{"compound": "BInN₂", "space_group": "P-4m2, #115", "system": "under 3 GPa pressure", "method": "PBEsol", "calculated band gap [eV]": 0.84}
{"compound": "C₂SiTi", "space_group": "R3m, #160", "system": "under 3 GPa pressure", "method": "GLLB-SC", "calculated band gap [eV]": 2.34}
{"compound": "AlPt₂Zn", "space_group": "P4/mmm, #123", "method": "r²SCAN", "calculated band gap [eV]": 0.00}
{"compound": "beta-cristobalite O₂Si", "space_group": "I-42d, #122", "system": "+4.5% equibiaxial strain in (110)", "measured": "unstrained O2Si (amorphous, fused silica): band gap = 9.0 eV (298 K)", "method": "HSE06", "calculated band gap [eV]": 7.14}
{"compound": "Pb₂S₃SeSn₂", "space_group": "R3m, #160", "method": "r²SCAN", "calculated band gap [eV]": 0.33}
{"compound": "Pb₇Sn₃", "space_group": "C2/m, #12", "system": "-2% equibiaxial strain in (001)", "method": "r²SCAN", "calculated band gap [eV]": 0.00}
{"compound": "CMo₂N₃Nb₂", "space_group": "Pmm2, #25", "system": "at the lattice parameters of Ta₂Nb₂CN₃", "method": "optB88-vdW", "calculated band gap [eV]": 0.00}
{"compound": "MgLaAg2Hg2", "space_group": "P-3m1", "method": "r²SCAN", "calculated band gap [eV]": 0.00}
{"compound": "La₂TeTl", "space_group": "Cmcm, #63", "method": "BEEF-vdW", "calculated band gap [eV]": 0.00}
{"compound": "AgMo₄Pt₃", "space_group": "Cmm2, #35", "method": "sX-LDA", "calculated band gap [eV]": 0.00}
{"compound": "RbKNa2SeS", "space_group": "Imm2", "method": "HSE06", "calculated band gap [eV]": 3.12}
{"compound": "HfZr5C", "space_group": "Cm", "method": "PBEsol", "calculated band gap [eV]": 0.00}
{"compound": "Zr2SnS2Se4", "space_group": "P3m1", "system": "on the lattice of Zr2TiS2Se4", "method": "r²SCAN", "calculated band gap [eV]": 0.31}
{"compound": "TiRh4Zn2Al", "space_group": "P4/mmm", "method": "HSE06", "calculated band gap [eV]": 0.00}
{"compound": "Ca₃S₄Sn", "space_group": "Pmmm, #47", "system": "at the lattice parameters of Ca₃GeS₄", "method": "r²SCAN", "calculated band gap [eV]": 0.23}
{"compound": "AuBrLi₂", "space_group": "Fm-3m, #225", "method": "HSEsol", "calculated band gap [eV]": 0.53}
{"compound": "Hf2ZrTiN4", "space_group": "Cmmm", "method": "LAK", "calculated band gap [eV]": 0.00}
{"compound": "rock-salt BrNa", "space_group": "Fm-3m, #225", "system": "uniaxial [110] strain of +1%", "measured": "unstrained BrNa (Fm-3m): band gap = 7.1 eV", "method": "PBEsol", "calculated band gap [eV]": 4.04}
{"compound": "CdMgSSe", "space_group": "P3m1, #156", "system": "under 6 GPa pressure", "method": "HSE06@PBE", "calculated band gap [eV]": 2.99}
{"compound": "Al₃GaPSb₃", "space_group": "Amm2, #38", "method": "HISS+SOC", "calculated band gap [eV]": 0.52}
{"compound": "B₂O₆SnTi", "space_group": "R-3, #148", "system": "-1.6% equibiaxial strain in (11-20)", "method": "HSE06", "calculated band gap [eV]": 2.99}
{"compound": "Ti4C2SbAs", "space_group": "P-6m2", "method": "HSE06", "calculated band gap [eV]": 0.00}
{"compound": "Co₂CuY₂", "space_group": "Immm, #71", "system": "at the lattice parameters of Y₂Ir₂Cu", "method": "r²SCAN", "calculated band gap [eV]": 0.00}
{"compound": "AlAsSeSi", "space_group": "P3m1, #156", "system": "uniaxial [11-20] strain of -1%", "method": "HSE06+D3", "calculated band gap [eV]": 1.71}
{"compound": "B2NP", "space_group": "P3m1", "system": "+3% biaxial strain in the (10-10) plane, other dimensions held", "method": "LDA", "remark": "doubtful: the gap is so narrow that the bands may be crossed or inverted", "calculated band gap [eV]": 0.10}
{"compound": "SnTiZr₂", "space_group": "P4/mmm, #123", "method": "HSE06", "calculated band gap [eV]": 0.00}
{"compound": "HfMo₂Zr", "space_group": "P4/mmm, #123", "method": "HSE06", "calculated band gap [eV]": 0.00}
{"compound": "Pb₄S₄SeZn", "space_group": "R3m, #160", "method": "r²SCAN+rVV10", "calculated band gap [eV]": 0.91}
{"compound": "Pt₅Se₆Te₄", "space_group": "P3m1, #156", "system": "under 1 GPa pressure", "method": "HSE06+D3(BJ)", "calculated band gap [eV]": 0.00}
{"compound": "cubic AsB", "measured": "band gap = 1.82 eV (cubic (zinc blende), single crystal, 300 K, UV-visible absorption)", "method": "PBEsol+D3", "calculated band gap [eV]": 1.30}
{"compound": "Rh₇W", "space_group": "Fm-3m, #225", "method": "rev-vdW-DF2", "calculated band gap [eV]": 0.00}
{"compound": "AlGaN₃Sc", "space_group": "I4mm, #107", "system": "(110) biaxial strain, ε_∥ = +4.5%, ε_⊥ = 0", "method": "PBE0", "calculated band gap [eV]": 2.84}